Calculated properties

Experimentally, Cs2ZrBr6 (Fm-3m) has an optical gap of 3.76 eV (nanostructure, UV-visible absorption onset). vacancy-ordered double perovskite Cs2ZrBr6 (Fm-3m) was studied in evGW0@r2SCAN, where its calculated smallest direct gap equals 5.546 eV.
Ag2SrS2 (I4/mmm) was studied in GGA-PBEsol, where its me* equals 0.14 mₑ.